Calculated properties

orthorhombic GeF2 (germanium difluoride) (P212121) by HSE06@PBE -> computed min. direct gap 5.590 eV
cubic Sn3Si5 (P-43m), constrained to the Sn3Ge5 lattice by r²SCAN -> computed min. direct gap 0.755 eV
tetragonal Cs2InGaSe4 (I-42m) by PBE0 -> computed min. direct gap 3.577 eV
orthorhombic La3NbO7 (Cmcm), under biaxial strain of -3.6% in the (001) plane by GGA-PBEsol -> computed min. direct gap 2.776 eV
rhombohedral SnSi6C7 (R3m) by HSE -> computed min. direct gap 3.375 eV
GeSiO4 (Cmmm), +1% uniaxial strain along [100] by GGA-PBEsol -> computed min. direct gap 2.849 eV
α-silicon nitride (P31c), uniaxial strain ∥ [11-20]: +2.4% by GLLB-SC -> computed min. direct gap 6.902 eV; vs experiment: unstrained Si3N4 (P31c): optical gap = 5.6 eV (powder, diffuse reflectance edge)
monoclinic PtPdSe4 (P21/c), +1.6% uniaxial deformation along [001], cell otherwise fixed by revPBE (remark: doubtful: the gap is so narrow that the bands may be crossed or inverted) -> computed min. direct gap 0.483 eV
cubic MgF2 (magnesium fluoride) (Pa-3), under 10 GPa pressure by GW (G0W0 from PBEsol) -> computed min. direct gap 11.90 eV; vs experiment: MgF2 (P42/mnm) at ambient pressure: band gap = 12.4 eV (reflectance)
LiSbS2 (R-3m), +2% uniaxial strain along [11-20] by PBE0@PBE -> computed min. direct gap 1.981 eV
monoclinic YLuSi2O7 (C2) by GGA-PBEsol -> computed min. direct gap 4.735 eV
monoclinic GaAlO3 (C2/m), [010]–[001] shear strain: +5.4% by HSE06@PBE -> computed min. direct gap 5.381 eV; vs experiment: GaAlO3 (alloy, R-3c): band gap = 6.45 eV (film, XPS energy-loss onset)
tetragonal Sr2SnTiO6 (P4/mmm) by HSEsol -> computed min. direct gap 3.850 eV
CdInScO4 (R3m) by GGA-PBE -> computed min. direct gap 1.352 eV
cotunnite-type calcium fluoride, uniaxial strain ∥ [010]: -3% by r²SCAN+D3(BJ) -> computed min. direct gap 8.617 eV; vs experiment: unstrained CaF2 (fluorite, Fm-3m): smallest direct gap = 11.7 eV (single crystal, Γ15-Γ1 interband transition, above exciton peak, reflection spectra)
ferroelectric LiNbO3 (R3c), +2.4% biaxial strain in the (11-20) plane by HSE06@PBE -> computed min. direct gap 5.371 eV; vs experiment: unstrained LiNbO3 (R3c): smallest direct gap = 4.12 eV (optical absorption)
rhombohedral Li2HfWO6 (R3), uniaxial strain ∥ [0001]: -4.5% by HSE06@PBE -> computed min. direct gap 4.983 eV
rhombohedral LiBiO3 (lithium bismuthate) (R-3c), under biaxial strain of -1% in the (0001) plane by HSE06@PBE -> computed min. direct gap 1.834 eV; vs experiment: unstrained LiBiO3 (Pccn): optical gap = 1.63 eV (diffuse reflectance)
trigonal SiGe (P3m1) by GW (G0W0 from PBE) -> computed min. direct gap 1.425 eV
ZnWO4 (zinc tungstate), 2D sheet, biaxial strain ε_∥ = +1% by HSE -> computed min. direct gap 5.170 eV
trigonal Y3Al2GaO9 (P-3m1) by GGA-PBE -> computed min. direct gap 3.126 eV
cubic RbHgF3 (Pm-3m), under biaxial strain of +2% in the (001) plane by HSE06@PBE -> computed min. direct gap 4.747 eV
Bi2Sb4Se3Te6, sheet, +2% biaxial strain in its plane by HSE -> computed min. direct gap 1.096 eV
rhombohedral MgCdSn2O6 (R3), under biaxial strain of +0.5% in the (0001) plane by HSE06@PBE -> computed min. direct gap 3.385 eV
CsKH6SnO6 (R3), +1% biaxial strain in the (0001) plane by r²SCAN -> computed min. direct gap 4.345 eV
rhombohedral LiPC2O6 (R32), constrained to the LiFeC2O6 lattice by DFT-LDA -> computed min. direct gap 2.693 eV
BeZnSeTe (P3m1), +3% biaxial strain in the (0001) plane, other dimensions held by GGA-PBEsol -> computed min. direct gap 1.208 eV
orthorhombic Pb3ZrTi2O9 (Cmm2) by GGA-PBEsol -> computed min. direct gap 2.571 eV
hexagonal AlInO3 (P63/mmc) by DFT-LDA -> computed min. direct gap 2.843 eV
orthorhombic Sr2SbNbO6 (Amm2) by PBE0 -> computed min. direct gap 4.680 eV
InAlN2 (P3m1), on the lattice of InGaN2 by r²SCAN -> computed min. direct gap 1.262 eV; vs experiment: Al0.5In0.5N (alloy, wurtzite, P63mc): optical gap = 2.56 eV (film, sputtered on sapphire, degenerate n-type 10^20-10^21 cm-3, Burstein-Moss shifted)
orthorhombic TaNbO5 (Pmm2), under biaxial strain of -2% in the (100) plane by HSE06@PBE -> computed min. direct gap 4.407 eV